First-principles data

AlIn2Mg9 (P4/mmm), neutral interstitial N atom (N_i), 48 atoms/cell / r²SCAN+rVV10+SOC / density of states within about 0.4 eV of the Fermi level: 0.383 states/eV per atom
HfSi2C3 (Imm2), La substituting for Hf, 1 in 9 / DFT (r2SCAN) / lattice constant a: 3.216 Å / lattice constant b: 9.960 Å / lattice constant c: 4.554 Å / mean distance from the doped site to its 4 nearest neighbours: 2.403 Å / change in volume per atom: 1.153 %
Al2Au2STe3 (P1) / hybrid DFT (HSE06) / computed band gap: 1.91 eV
Ti4GaN2 (Cmcm) / optB88-vdW / density of states within about 0.4 eV of the Fermi level: 0.480 states/eV per atom
Ge2Si (Cm), neutral Ge antisite on the Si site (Ge_Si) (site 1 of 4), 72-atom simulation cell, Ge-rich chemical potentials / PET-OMat-S (machine-learned potential) / formation energy: 0.02 eV
Au3Sb2 (P-3m1), (0001) surface, 8.2 Å film / DFT (PBEsol) / density of states within about 0.2 eV of the Fermi level: 0.440 states/eV per atom
Cl2Fr4O, (100) slab, about 14 Å thick, orientation given in the ordered crystal's axes, with cesium in place of the outermost francium / HISS+SOC / computed band gap: 1.86 eV
Cu3Au-type Ir3Nb, Li incorporated on the Nb sublattice (Li_Nb), 1/8 substitution / hybrid DFT (HSE06) / density of states within about 0.4 eV of the Fermi level: 0.360 states/eV per atom
InGaSe2 (C2/m) / PBEsol+D3 / hole mass (harmonic mean over directions): 0.215 m_e
CoCrPt2 (P4/mmm) / hybrid DFT (HSE06) (remark: doubtful) / volume: 14.4 Å³ per atom; vs experiment: volume = 13.66 Å³/atom (diffraction)
CdO8Sn7 (Amm2) / HSE06+D3(BJ) / computed widest gap near the Fermi level: 0.431 eV / computed gap between filled and empty levels: 0.431 eV
Ca2Pt3InGa4 (C222) / HSE12s / density of states within about 0.4 eV of the Fermi level: 0.378 states/eV per atom
La3N3Pd2Si2 (I4/mmm), (100) surface, 7.7 Å thick / DFT (PBEsol) / surface energy: 1.28 J/m²
Co3Cu2Ru (Amm2), neutral Cu monovacancy (V_Cu) (next to 6 Co and 6 Cu), 36 atoms/cell / GAM / density of states within about 0.4 eV of the Fermi level: 1.002 states/eV per atom / spin polarisation near the Fermi level: -40.40 % / net spin moment of the cell: 34.6 μB / largest spin moment on one atom: 1.860 μB
Mn4MoV5 (P4/mmm), (101) surface, 11.3 Å thick / PET-OMat-S (machine-learned potential) / surface energy: 3.09 J/m²
RuTi2Zn (P4/mmm) / OFR2 / density of states within about 0.4 eV of the Fermi level: 0.546 states/eV per atom
Hf2Se2Te4Ti, neutral Ti antisite on the Te site (Ti_Te) (next to 3 Hf) in a sheet, 27 atoms/cell / DFT (r2SCAN) / density of states within about 0.4 eV of the Fermi level: 0.531 states/eV per atom
Ga8As3Sb5 (P1), Sn substituting for Sb (site 5 of 5), 1 in 10 / DFT (PBEsol) / density of states within about 0.4 eV of the Fermi level: 0.129 states/eV per atom
Au9CuIn2 (P4/mmm), neutral Au self-interstitial (Au_i), 24-atom supercell, referenced to the pure elements / r²SCAN+SOC (remark: doubtful: it includes the strain energy of another functional's geometry) / formation energy: 2.00 eV
cesium hexabromouranate(IV) (Fm-3m) / DFT (r2SCAN) / computed widest gap near the Fermi level: 1.286 eV / computed gap between filled and empty levels: 0.000 eV
AlInPdPt5 (Immm) / hybrid DFT (HSE06) / transverse speed of sound in a polycrystal: 2.146 km/s / elastic Debye temperature: 289.1 K
MgS2Se2Ta2 (Pnnm) / DFT (r2SCAN) / hole mass (harmonic mean over directions): 0.567 m_e / shear modulus (Hill average): 55.93 GPa / Young's modulus (Hill average): 138.6 GPa / energy of mixing from MgTa2S4 and MgTa2Se4 in the Pnnm structure: 7.202 meV/atom / Poisson's ratio (Hill average): 0.239 / longitudinal speed of sound in a polycrystal: 4.675 km/s
Au2IrZn5 (C2/m) / DFT (PBEsol) / density of states within about 0.4 eV of the Fermi level: 0.292 states/eV per atom
Ge3PdSr (I4mm) / DFT (r2SCAN) / density of states within about 0.4 eV of the Fermi level: 0.320 states/eV per atom